First-principles data

the Bethe-Salpeter equation (on r2SCAN's bands) predicts that Y3InO6 (space group Ia-3) (gap: G0W0) has a lowest singlet exciton binding energy from the Bethe–Salpeter equation of 0.337 eV, an E(first bright exciton) − E(S_1) of 0.000 meV, an energy spacing from the lowest singlet exciton (S_1) to the first nondark one of 0.000 meV, a first bright exciton's total oscillator strength of 0.487 per nm³, an oscillator strength of the first bright exciton along its strongest polarization direction of 0.5 per nm³ and a singlet–triplet energy gap ΔE_ST of 16.1 meV.
the Bethe-Salpeter equation (on r2SCAN's bands) gives Hf3SnO8 (space group P1) (gap: G0W0) a lowest singlet exciton binding energy from the Bethe–Salpeter equation of 0.529 eV, an E(first bright exciton) − E(S_1) of 121 meV, an energy spacing from the lowest singlet exciton (S_1) to the first nondark one of 0.000 meV, a first bright exciton's total oscillator strength of 0.19 per nm³, an oscillator strength of the first bright exciton along its strongest polarization direction of 0.6 per nm³ and a singlet–triplet energy gap ΔE_ST of 82.3 meV.
the Bethe-Salpeter equation (on r2SCAN's bands) gives β-SeO2 (space group Pmc2_1) a lowest singlet exciton binding energy from the Bethe–Salpeter equation of 1.338 eV, a singlet–triplet energy gap ΔE_ST of 522.3 meV, an oscillator strength of the first bright exciton along its strongest polarization direction of 10.7 per nm³, a first bright exciton's total oscillator strength of 3.57 per nm³, an energy spacing from the lowest singlet exciton (S_1) to the first nondark one of 0.000 meV and an E(first bright exciton) − E(S_1) of 0.000 meV.
the Bethe-Salpeter equation (on r2SCAN's bands) predicts that RbScF4 (space group Cmcm) has a lowest singlet exciton binding energy from the Bethe–Salpeter equation of 2.901 eV, a singlet–triplet energy gap ΔE_ST of 193.5 meV, an oscillator strength of the first bright exciton along its strongest polarization direction of 0.3 per nm³, a first bright exciton's total oscillator strength of 0.11 per nm³, an energy spacing from the lowest singlet exciton (S_1) to the first nondark one of 0.000 meV and an E(first bright exciton) − E(S_1) of 0.000 meV.
the Bethe-Salpeter equation (on r2SCAN's bands) predicts that Ga2Si2O7 (space group P21/c) has a lowest singlet exciton binding energy from the Bethe–Salpeter equation of 0.585 eV, a singlet–triplet energy gap ΔE_ST of 112.5 meV, an oscillator strength of the first bright exciton along its strongest polarization direction of 0.57 per nm³, a first bright exciton's total oscillator strength of 0.19 per nm³, an energy spacing from the lowest singlet exciton (S_1) to the first nondark one of 0.000 meV and an E(first bright exciton) − E(S_1) of 0.000 meV.
the Bethe-Salpeter equation (on r2SCAN's bands) predicts that β-Ga2O3 (gap: G0W0) has a lowest singlet exciton binding energy from the Bethe–Salpeter equation of 0.255 eV, an E(first bright exciton) − E(S_1) of 0.000 meV, an energy spacing from the lowest singlet exciton (S_1) to the first nondark one of 0.000 meV, a first bright exciton's total oscillator strength of 0.34 per nm³ and an oscillator strength of the first bright exciton along its strongest polarization direction of 1.0 per nm³. When it is measured, the exciton binding is 0.12 eV (by spectroscopic ellipsometry, on a single crystal).
the Bethe-Salpeter equation (on r2SCAN's bands) gives Sr2Al6O11 (space group Pnnm) a lowest singlet exciton binding energy from the Bethe–Salpeter equation of 0.543 eV, a singlet–triplet energy gap ΔE_ST of 35.2 meV, an energy spacing from the lowest singlet exciton (S_1) to the first nondark one of 0.000 meV and an E(first bright exciton) − E(S_1) of 284 meV.
the Bethe-Salpeter equation (on r2SCAN's bands) predicts that TiSn2O4 (space group P4_2/mbc) has a lowest singlet exciton binding energy from the Bethe–Salpeter equation of 0.252 eV, an E(first bright exciton) − E(S_1) of 0.000 meV, an energy spacing from the lowest singlet exciton (S_1) to the first nondark one of 0.000 meV, a first bright exciton's total oscillator strength of 0.13 per nm³, an oscillator strength of the first bright exciton along its strongest polarization direction of 0.2 per nm³ and a singlet–triplet energy gap ΔE_ST of 6.1 meV.